DFT results

| formula | space group | case | theory | remark | volume [Å³ per atom] | experiment |
|---|---|---|---|---|---|---|
| MgNiO2 | C2/m | -0.75% biaxial strain in the (001) plane | DFT (PBE) | doubtful | 9 | - |
| calcium carbonate (CaCO3) | Pnma | +1% biaxial strain in the (010) plane | PET-OMat-S (machine-learned potential) | - | 13 | unstrained CaCO3 (Pnma): volume 12.53 Å³/atom (diffraction) |